Computed values

1. O1-NiO2 (P-3m1), Co substituting for Ni, 1 in 9: vdW-DF-cx net spin moment of the cell 0.999 μB, largest spin moment on one atom 0.615 μB
2. cubic Pd$_{3}$PtFe$_{12}$ (Im$\bar{3}$m, no. 229), neutral Pd-on-Fe antisite defect (Pd$_\text{Fe}$), 32 atoms per supercell, pure elements as reference: r2SCAN defect formation energy -0.36 eV
3. orthorhombic scandium sesquisulfide (Fddd, no. 70): HSE06 lattice constant a 7.417 Å, lattice constant b 10.41 Å, lattice constant c 22.09 Å, density 2.898 g/cm³, mean distance to the nearest neighbour 2.554 Å, shortest distance between two atoms 2.551 Å; vs lab value: density 2.91 g/cm³ (orthorhombic, 298 K)
4. tetragonal Au$_{2}$SrGe$_{2}$ (P4/nmm, no. 129): r2SCAN lattice constant a 4.483 Å, lattice constant c 10.71 Å, density 9.672 g/cm³, mean distance to the nearest neighbour 2.755 Å, shortest distance between two atoms 2.541 Å; vs lab value: Au2SrGe2 (ThCr2Si2 type, I4/mmm): density 9.89 g/cm³ (X-ray density, X-ray diffraction)
5. orthorhombic CdSr$_{2}$O$_{3}$ (Immm, no. 71), (100) face, 10.6 Å thick: HSE06 mean distance to the nearest neighbour 2.297 Å, distance between the film's outermost nuclei 8.993 Å, shortest distance between two atoms 2.165 Å
6. scheelite-type scandium vanadate, Mn on the vanadium site (Mn$_\text{V}$), 1 in every 4 substituted: HSE06 calculated widest gap near the Fermi level 3.180 eV, calculated gap between filled and empty levels 3.180 eV, net spin moment of the cell 2 μB, largest spin moment on one atom 1.691 μB; vs lab value: undoped ScVO4 (I41/amd): optical gap 3.49 eV (77 K, lowest band of the luminescence excitation spectrum)
7. hexagonal Mo$_{2}$WZrS$_{8}$ (P$\bar{6}$m2, no. 187), Re on the Mo site (Re$_\text{Mo}$), 1 in every 6 substituted: GFN1-xTB (tight binding) (remark: doubtful: it relaxed to a cell whose proportions differ from the given one's by over 8%) density of states within about 0.4 eV of the Fermi level 0.341 states/eV per atom
8. hexagonal Ni$_{2}$YCaAs$_{2}$ (P6$_{3}$/mmc, no. 194): PBEsol density of states within about 0.4 eV of the Fermi level 0.557 states/eV per atom
9. monoclinic Ga$_{2}$In$_{2}$La$_{3}$ (C2/m, no. 12), (010) face, 6.2 Å thick: optB88-vdW (remark: doubtful: it includes the strain energy of another functional's geometry) surface energy 1.02 J/m2
10. trigonal Be$_{2}$LiNaAs$_{2}$ (P$\bar{3}$m1, no. 164), (11$\bar{2}$0) face, 7.6 Å thick: LDA ionization energy 4.66 eV
11. Cu2CdGeSe4 (Pmn21), (010) surface, 13.7 Å film: HISS calculated smallest direct gap 1.334 eV; vs lab value: bulk Cu2CdGeSe4 (wurtz-stannite, Pmn21): band gap 1.2 eV (300 K, direct)
12. orthorhombic AuNi$_{2}$La$_{2}$ (Cmmm, no. 65): LDA calculated band gap 0.00 eV